Calculated properties

fluorite-type PtGa2, under biaxial strain of -3% in the (110) plane
functional: PBEsol
density of states within about 0.2 eV of the Fermi level: 0.370 states/eV per atom
mean Fermi velocity: 10.61 10⁵ m/s
Drude plasma energy (mean over directions): 8.311 eV
resistivity times mean free path, ρλ (mean over directions): 8.039 10⁻¹⁶ Ω m²
mean in-plane stress, positive in tension: -5.119 GPa

AlB2-type NbB2 in P6/mmm
functional: PBEsol
density of states within about 0.2 eV of the Fermi level: 0.339 states/eV per atom
mean Fermi velocity: 8.239 10⁵ m/s
Drude plasma energy (mean over directions): 8.502 eV
Drude plasma energy (in the basal plane): 8.361 eV
Drude plasma energy (along c): 8.777 eV
resistivity times mean free path, ρλ (mean over directions): 6.060 10⁻¹⁶ Ω m²

w-BN in P63mc
functional: SCAN
electron effective mass: 0.41 m_e

fluorite-type SrCl2 in Fm-3m, cubic
functional: GW (G0W0@PBE)
calculated band gap: 7.63 eV
experiment: band gap 7.5 eV (Cl K and L2)

strontium lead telluride (SrPb3Te4) in Pm-3m, cubic
functional: PET-OMAD-S (machine-learned potential)
shear modulus (Hill average): 18.77 GPa
Young's modulus (Hill average): 47.79 GPa
highest zone-centre vibration of the computed cell: 139.6 cm⁻¹
energy of mixing from SrTe and PbTe in the Fm-3m structure: 5.927 meV/atom
Poisson's ratio (Hill average): 0.273
longitudinal speed of sound in a polycrystal: 2.851 km/s

titanium aluminum boride (Ti2AlB6) in R-3m, rhombohedral
functional: r²SCAN
formation energy: -0.73 eV/atom

tungsten tantalum carbide (W2TaC3) in P-6m2, hexagonal
functional: PBEsol
bulk modulus: 371 GPa

intermetallic TiAl in P-6m2, hexagonal, (1+1) SL
functional: LDA
density of states within about 0.4 eV of the Fermi level: 1.075 states/eV per atom
largest spin moment on one atom: 0.000 μB

KTaO3 in Pm-3m, -3.6% biaxial strain in the (001) plane
functional: PBEsol
electron effective mass: 0.37 m_e
experiment: KTaO3 (Pm-3m): electron mass 0.5 m_e (density-of-states, degenerate n-type, Schottky barrier tunnelling)

α-Ta2C in P-3m1, at 6 GPa
functional: r²SCAN
resistivity at 300 K: 13.0 μΩ cm
experiment: Ta2C (P-3m1) at ambient pressure: resistivity 49 μΩ cm (293 K)

HgZn2SeTe2 in I-4m2, tetragonal
functional: HSE06@PBE
calculated smallest direct gap: 1.066 eV

titanium chloride (TiCl2) in Fm-3m, cubic
functional: PBEsol
remark: without LO-TO splitting
highest zone-center phonon: 256 cm-1

half-Heusler TiNiGe in F-43m
functional: LDA
elastic constant C44: 105.0 GPa
Poisson's ratio (Hill average): 0.267
longitudinal speed of sound in a polycrystal: 6.550 km/s
transverse speed of sound in a polycrystal: 3.692 km/s
elastic Debye temperature: 505.6 K

gallium phosphide (GaP), under biaxial strain of -1.2% in the (001) plane
functional: PBEsol
electron effective mass: 0.31 m_e
experiment: GaP (F-43m): electron mass 0.25 m_e (n-type, cyclotron mass, B along [100], pulsed-field cyclotron resonance)

tetragonal YC2, -3% uniaxial strain parallel to [001]
functional: PBEsol
lattice constant a: 3.633 Å
lattice constant c: 5.964 Å
density: 4.765 g/cm³
mean distance to the nearest neighbour: 1.639 Å
shortest distance from C to its first shell of neighbours: 1.290 Å
longest distance from C to its first shell of neighbours: 1.290 Å
experiment: unstrained YC2 (CaC2 type, I4/mmm): a = 3.661, c = 6.173 Å; unstrained YC2 (tetragonal, I4/mmm): density 4.53 g/cm³ (theoretical)

ordered In0.75Al0.25P in P3m1, trigonal, constrained to the Ga3AlP4 lattice
functional: HSE06
calculated smallest direct gap: 2.524 eV
experiment: In0.75Al0.25P (alloy, P63mc): band gap 2.05 eV (nanostructure, 300 K, cathodoluminescence)

ordered ZnS0.5Te0.5 in P3m1, trigonal
functional: PBEsol
density: 5.138 g/cm³
mean distance to the nearest neighbour: 2.402 Å
lattice constant a: 4.039 Å
lattice constant c: 6.645 Å
mean distance from the Zn site to its 4 nearest neighbours: 2.485 Å

AlBP2 in P-4m2, tetragonal, +1% uniaxial strain parallel to [100]
functional: PBE+D3
energy relative to the unstrained cell: 0.945 meV/atom
uniaxial stress, positive in tension: 1.947 GPa

zinc selenide (ZnSe), under biaxial strain of +2% in the (110) plane
functional: PBEsol
density: 5.238 g/cm³
mean distance to the nearest neighbour: 2.450 Å
shortest distance from Se to its first shell of neighbours: 2.450 Å
longest distance from Se to its first shell of neighbours: 2.468 Å
strain normal to the (110) plane: -1.419 %
experiment: unstrained ZnSe (F-43m): density 5.27 g/cm³ (Irtran 4)

Ti4V2CN in P-3m1, trigonal, constrained to the Ti4Al2CN lattice
functional: r²SCAN
density of states within about 0.2 eV of the Fermi level: 1.108 states/eV per atom

indium aluminum oxide (InAlO3) in R3m, rhombohedral
functional: GW (G0W0@PBE)
calculated band gap: 4.02 eV

ruthenium boride (RuB2) in Pmmn, orthorhombic
functional: PBE
formation energy: -0.28 eV/atom

calcium germanide (CaGe2) in I4/mmm, tetragonal
functional: PBEsol
remark: without LO-TO splitting
highest zone-center phonon: 228 cm-1

zinc-blende AlN
functional: PBEsol
shear modulus (Hill average): 120.2 GPa
Young's modulus (Hill average): 300.6 GPa
elastic constant C11: 287.2 GPa
elastic constant C12: 157.8 GPa
elastic constant C44: 181.6 GPa
experiment: AlN (P63mc): shear modulus 130.8 GPa, Young's modulus 308 GPa (ceramic, 298 K, dense)